Simulation summary

formula	symmetry	case	expt.	theory	result
tetragonal PdSi3P4	I-42m	-	-	r2SCAN+rVV10	crystal density 3.60 g cm⁻³; energy relative to the most stable decomposition products 34 meV atom⁻¹; cohesive energy 4.39 eV/atom
monoclinic Ta2ZrS6	C2/m	-	-	r2SCAN+rVV10	volume 20 Å³/atom
rhombohedral TmOCl	R-3m	-	formation enthalpy = -990 kJ/mol (powder, average of published experimental values)	r2SCAN+D4	enthalpy of formation -3.6 eV/atom
CoAs2	P21/c	-	-	r2SCAN with the gap of HSE06, with independent particles	365 nm k value of the film 3.63; thin-film refractive index (n) at λ = 365 nm 4.10
orthorhombic W3Gd2O12	Pbcn	-	-	HSE06	theoretical band gap 6.2 eV
rhombohedral Au2Li (0001) surface	R-3m	-	-	r2SCAN+rVV10	specific surface energy 0.8 J m-2
Ba4Ta6O19	I23	-	-	r2SCAN, Reuss's bound at 300 K	bulk modulus in the Reuss approximation at T = 300 K from the r2SCAN meta-GGA 90.6 GPa
Sc3Zr4Tc16Zn	P3m1	spin-orbit: if heavy	-	r2SCAN with the coupling to phonons	electronic heat capacity coefficient calculated with r2SCAN, after any correction for spin-orbit interaction 135.54 mJ/(mol K²)
hexagonal YGdH2S2	P-6m2	temperature: 300	-	Boltzmann equation in PET-OMat, on a structure that the potential relaxed and DFT didn't	average κL at 300 K (MLIP, BTE) 10.38 W/mK; lattice thermal conductivity along the most conductive direction at 300 K from the Boltzmann transport equation with a machine-learned potential 12.17 W/mK; lowest principal lattice thermal conductivity (LTC) at 300 K from a phonon BTE calculation with a machine learning potential (MLP) 6.81 W/mK; max/min LTC anisotropy at 300 K (MLIP-BTE) 1.79; mean lattice contribution to the thermal conductivity at 300 K with all elements monoisotopic (Boltzmann equation, machine-learnt potential) 10.61 W/mK; average phonon linewidth-to-frequency ratio at 300 K from the Boltzmann transport equation with a machine-learned interatomic potential 1.18 %
tetragonal AlSiC2	P-4m2	-	-	r2SCAN	root-mean-square Fermi speed ⟨v_F²⟩^(1/2) 5.76 10⁵ m/s; plasma frequency along the a axis 5.32 eV; plasma energy along the b direction 5.32 eV; plasma frequency along the c axis 1.86 eV
BaTiSb	P4/nmm	-	-	r2SCAN	net magnetization 0.3 μB/atom
In2HfO5	Pnma	-	-	r2SCAN	net magnetization 0.0 μB/atom
tetragonal PtThSi3	I4mm	-	-	r2SCAN	incompressibility 146 GPa
tetragonal SnBaO2S	P4/mmm	-	-	r2SCAN+rVV10	incompressibility 108 GPa
SnTaS3	Pnma	start: r²SCAN	-	G0W0@r2SCAN	excited-electron lifetime at 2 eV from one-shot GW 2.9 fs; mean free path for inelastic scattering of 2 eV electrons at the G0W0 level 0.5 nm; G0W0 quasiparticle lifetime of holes 2 eV below the Fermi level 5.3 fs; inelastic mean free path (IMFP) of 2 eV holes from G₀W₀ 1.5 nm; mean free path for inelastic scattering of 5 eV electrons at the G0W0 level 0.4 nm
orthorhombic CoV	Pmma	non-spin-polarized	-	r2SCAN	crystal density 7.95 g cm⁻³; cohesive energy 4.70 eV/atom; N(EF) 1.177 per eV per atom
tetragonal Ga2AgLiTe4	I-42m	-	-	r2SCAN+rVV10	crystal density 5.38 g cm⁻³; energy relative to the most stable decomposition products 26 meV atom⁻¹; cohesive energy 3.09 eV/atom
hexagonal Ta2Sn3O6	P6_3/mcm	-	-	r2SCAN+rVV10	633 nm reflectivity contrast between light polarizations 71 points
beta-Li3Sb	-	temperature: 600, bands: hse06, doping: 21	-	Boltzmann transport with scattering in proportion to the density of states (r2SCAN's bands fitted to HSE06's, with spin-orbit coupling)	Seebeck coefficient at 600 K and an electron concentration of 10²¹ cm⁻³ with a scattering rate proportional to the density of states -25 uV/K; S (p-type, 10²¹ cm⁻³, 600 K, 1/τ ∝ DOS) 44 uV/K
orthorhombic GaCsP2	Cmme	-	-	r2SCAN	volume 28 Å³/atom
tetragonal Al7Hf3Si2 (116) surface	I-4m2	-	-	r2SCAN	workfunction 4.2 eV
trigonal Al3Y6LiS14	P3	-	-	r2SCAN	crystal density 3.60 g cm⁻³; energy relative to the most stable decomposition products 20 meV atom⁻¹; cohesive energy 5.27 eV/atom
rhombohedral ordered Co2Sn3Te1.5S1.5	R-3	-	-	HSE06	theoretical min. direct gap 0.88 eV
monoclinic Ti8C4N3	C2/m	-	-	r2SCAN	crystal density 5.01 g cm⁻³; energy relative to the most stable decomposition products 30 meV atom⁻¹; cohesive energy 6.87 eV/atom; N(EF) 0.29 per eV per atom